{"compound": "defect chalcopyrite Al2ZnSe4", "method": "HSE06", "computed VBM–CBM gap [eV]": 3.36, "experimental value": "band gap = 3.52 eV (at 13 K, by optical spectroscopy, on a single crystal)"}
{"compound": "AgAuS", "space_group": "Fddd", "method": "r²SCAN+rVV10", "computed VBM–CBM gap [eV]": 0.28}
{"compound": "Mn3F8", "space_group": "P2", "method": "r²SCAN+U+rVV10", "computed VBM–CBM gap [eV]": 1.08}
{"compound": "AgSrO2", "space_group": "P4/mmm", "method": "r²SCANh", "computed VBM–CBM gap [eV]": 0.00}
{"compound": "LiRbSiP2", "space_group": "P4_222", "method": "evGW0", "computed VBM–CBM gap [eV]": 2.65}
{"compound": "SnZrRb2S4", "space_group": "C2/c", "method": "HSE06", "computed VBM–CBM gap [eV]": 1.95}
{"compound": "NaLiAl2Te4", "space_group": "I-4", "method": "HSE06", "computed VBM–CBM gap [eV]": 3.29}
{"compound": "TiZrBr4", "space_group": "Pmn2_1", "method": "HSE06", "computed VBM–CBM gap [eV]": 0.80}
{"compound": "Au2KCsCl6", "space_group": "Cm", "method": "HSEsol", "computed VBM–CBM gap [eV]": 2.09}
{"compound": "Sr2C2S", "space_group": "P4/nmm", "method": "r²SCAN", "computed VBM–CBM gap [eV]": 2.24}
{"compound": "KSi2O4Cl", "space_group": "R-3m", "method": "HSE06", "computed VBM–CBM gap [eV]": 5.03}
{"compound": "V2CoO6", "space_group": "C2", "method": "HSE06", "computed VBM–CBM gap [eV]": 3.06}
{"compound": "SnNa3RbO3", "space_group": "R-3", "method": "HSE06", "computed VBM–CBM gap [eV]": 3.00}
{"compound": "Bi2Ba2O2Te3", "space_group": "C2/m", "method": "HSE06", "computed VBM–CBM gap [eV]": 1.70}
{"compound": "BaKAs", "space_group": "P6_3/mmc", "method": "HSE06", "computed VBM–CBM gap [eV]": 0.76}
{"compound": "RhMnTi2", "space_group": "Fm-3m", "method": "r²SCAN", "computed VBM–CBM gap [eV]": 0.00}
{"compound": "NaSbO4H2", "space_group": "P2_1/c", "method": "r²SCAN+rVV10", "computed VBM–CBM gap [eV]": 3.11}
{"compound": "WSr3O6", "space_group": "Fm-3m", "method": "HSE06", "computed VBM–CBM gap [eV]": 4.27}
{"compound": "MnFeRhP", "space_group": "I-4", "method": "r²SCAN", "computed VBM–CBM gap [eV]": 0.00}
{"compound": "RuMg2LaO6", "space_group": "R-3", "method": "r²SCAN+rVV10", "computed VBM–CBM gap [eV]": 1.45}
{"compound": "AcSn2Br7", "space_group": "C2/c", "method": "HSE06", "computed VBM–CBM gap [eV]": 3.48}
{"compound": "Mg3SeO6", "space_group": "R-3", "method": "r²SCAN", "computed VBM–CBM gap [eV]": 3.34}
{"compound": "Sc2BaOF6", "space_group": "Cmcm", "method": "HSE06", "computed VBM–CBM gap [eV]": 6.86}
{"compound": "BaSO4", "space_group": "I4/mmm", "method": "HSE06", "computed VBM–CBM gap [eV]": 5.45}
{"compound": "Mg3P2", "space_group": "P-3m1", "system": "start: r²SCAN", "method": "GW (G0W0 from r²SCAN)", "computed VBM–CBM gap [eV]": 2.27, "experimental value": "Mg3P2 (Ia-3): band gap = 1.6 eV (approximate value)"}
{"compound": "Na2CrReO6", "space_group": "C2/m", "method": "r²SCAN+U", "computed VBM–CBM gap [eV]": 0.80}
{"compound": "GaInZnSe4", "space_group": "I-4", "method": "HSE06 with spin-orbit coupling", "computed VBM–CBM gap [eV]": 2.05}
{"compound": "BeNaAs", "space_group": "P6_3/mmc", "method": "r²SCAN+rVV10", "computed VBM–CBM gap [eV]": 1.65}
{"compound": "CoNiCl4", "space_group": "P2/m", "method": "r²SCAN+U", "computed VBM–CBM gap [eV]": 2.65}
{"compound": "AlCoPr2O6", "space_group": "P2/c", "method": "r²SCAN", "remark": "4f levels left out", "computed VBM–CBM gap [eV]": 1.06}
{"compound": "AgLiNaSb", "space_group": "F-43m", "method": "HSE06", "computed VBM–CBM gap [eV]": 0.55}
{"compound": "Be2NbH9", "space_group": "P1", "method": "PBE0", "computed VBM–CBM gap [eV]": 4.31}